[HSE12] KBr3 in P-1, (010) surface, 12.3 Å film: ionization potential (IP) = 6.60 eV
[DFT-PBEsol] Ge2 O8 Si1 Sn1 in Imm2: polycrystalline longitudinal sound velocity = 8.106 km/s, v_t (polycrystal) = 4.529 km/s, Debye characteristic temperature from elastic data = 703.5 K
[DFT-r2SCAN] Mo2 Ni1 W2 in P1: cell volume per atom = 14.9 Å³ per atom
[DFT-HSE06] Bi1 Pd1 Se1 in P3m1, neutral antisite selenium on the palladium sublattice (Se_Pd), simulation box of 27 atoms: electronic density of states near the Fermi level (within about 0.4 eV) = 0.358 states/eV per atom
[r2SCAN+rVV10] La2 Ni2 O5 in P4₂/m: conduction-band effective mass = 2.12 m₀
[DFT-HSE06] Ba1 Mg5 Pt2 in Immm, (010)-oriented surface, slab thickness = 12.2 Å: work function φ = 3.09 eV
[DFT-PBEsol] rutile-type iridium(IV) oxide, gallium on the iridium site (Ga_Ir), on 1 of 8 sublattice sites: substitutional energy = -2.63 eV
[DFT-r2SCAN] Cr1 Rb1 Se2 in R3̄m: lattice parameter a = 3.862 Å, unit-cell edge length c = 23.09 Å, ρ_calc = 4.936 g/cc, mean distance to the closest neighbouring atom = 2.787 Å, minimum nearest-neighbour distance = 2.594 Å
[DFT-PBEsol] Bi1 Ga1 Pd2 Ti2 in I4̄2d, (110)-oriented surface, slab thickness = 8.6 Å: work function φ = 4.12 eV
[PET-OMat-S (machine-learned potential)] Al1 Au2 Sr1 in Cmcm: cell volume per atom = 24.4 Å³ per atom
[r2SCAN+D3(BJ)-ATM] Ge1 In6 N8 Zn1 in Pm, cadmium on the indium site (Cd_In) (site 6 of 6), on 1 of 12 sublattice sites: substitutional energy = 2.35 eV
[LDA+U] nickel(II) aluminate (NiAl₂O₄) in I4₁/amd: electronic density of states near the Fermi level (within about 0.4 eV) = 0.427 states/eV per atom, DOS spin polarization near E_F = -100 %, maximum local spin moment = 1.656 μ_B
[SCAN] barium orthothiosilicate (Ba₂SiS₄) in Ama2 (remark: doubtful: it includes the strain energy of another functional's geometry): E_f = -1.85 eV per atom
[DFT-r2SCAN] ordered Sn₁.₅Si₁.₅N₄ in Pm: enthalpy of mixing ΔH_mix from the P63/m end members Si₃N₄ and Sn₃N₄ = 132.4 meV/atom
[DFT-r2SCAN] Ge3 N8 Si2 Sn1 in R3̄m, antimony on the silicon site (Sb_Si), on 1 of 4 sublattice sites: substitutional energy = 4.74 eV
[r2SCAN+rVV10] Ag3 Hf1 Na1 S4 in P4̄3m, calcium on the sodium site (Ca_Na), on 1 of 4 sublattice sites: substitutional energy = -0.17 eV
[DFT-PBEsol] Br2 Cl4 Pd1 Tl2 in I4/mmm, (100)-oriented surface, slab thickness = 6.9 Å: electron affinity (EA) = 5.96 eV
[LDA+U] Br6 Li2 U1 in P3̄1c, 2D form, 2L (remark: not the ground state; doubtful): conduction-band effective mass = 6.97 m₀
[DFT-PBEsol] Ag1 In3 Ir1 Pd1 Y3 in P3, neutral indium-site vacancy (V_In), simulation box of 27 atoms: electronic density of states near the Fermi level (within about 0.4 eV) = 0.569 states/eV per atom
[HISS] CoPt2O6 in P-31m, (11-20) surface, 10.2 Å film (remark: doubtful): theoretical band-gap energy = 0.96 eV
[PET-OMat-S+D3(BJ) (machine-learned potential)] Ag1 Cu1 Hg1 Sn1 Te4 in I4̄, neutral antisite mercury on the copper sublattice (Hg_Cu), supercell size: 32 atoms, reference: pure elements: defect formation enthalpy ΔH_f = 0.23 eV
[DFT-PBEsol] Nb1 Ta8 in I4/mmm, neutral oxygen interstitial (Oᵢ), simulation box of 27 atoms: electronic density of states near the Fermi level (within about 0.4 eV) = 1.102 states/eV per atom
[DFT-PBEsol] TiIr2RhAl4 in R-3m (remark: not the ground state): v_t (polycrystal) = 2.687 km/s, Debye characteristic temperature from elastic data = 374.4 K
[r2SCAN+D3(BJ)] Cl1 H2 Hg1 N1 in Pmma: theoretical largest spacing between adjacent energy levels near the Fermi level = 2.775 eV, theoretical HOMO-LUMO gap = 2.775 eV
[HSE03] Bi1 Nb1 Zr2 in P4/mmm, (110)-oriented surface, slab thickness = 7.8 Å: work function φ = 4.05 eV
[DFT-HSE06] antiferrodistortive strontium titanium trioxide: theoretical largest spacing between adjacent energy levels near the Fermi level = 3.381 eV, theoretical HOMO-LUMO gap = 3.381 eV [experiment: band gap = 3.26 eV (perovskite, single crystal, 3 K, optical absorption)]
[DFT-r2SCAN] Mo1 Ta3 in P2₁/m, (010)-oriented surface, slab thickness = 4.6 Å: work function φ = 4.63 eV
[mBEEF] Nb5 Ta2 in R3̄m, (0001)-oriented surface, slab thickness = 13.3 Å: electronic density of states near the Fermi level (within about 0.2 eV) = 1.224 states/eV per atom
[DFT-HSE06] As4 Pd2 Sr1 in I4/mmm: second-order elastic constant C33 = 119.3 GPa, second-order elastic constant C44 = 11.12 GPa, maximum phonon frequency at Γ (simulation cell) = 288.5 1/cm, ν (Hill average) = 0.381, polycrystalline longitudinal sound velocity = 4.107 km/s, v_t (polycrystal) = 1.801 km/s
[DFT-HSE06] Ir1 O12 Y6 in R3̄, neutral oxygen-site vacancy (V_O) (next to 4 Y), supercell size: 38 atoms, reference: pure elements: defect formation enthalpy ΔH_f = 1.70 eV
[DFT-PBEsol] Al1 Ge1 Ta4 in I422, (100)-oriented surface, slab thickness = 9.4 Å: work function φ = 3.90 eV
[DFT-HSE06] Ca1 Mg1 P4 Si2 in I4̄, (100)-oriented surface, slab thickness = 6.3 Å (remark: doubtful: it includes the strain energy of another functional's geometry): surface formation energy = 0.86 J m⁻²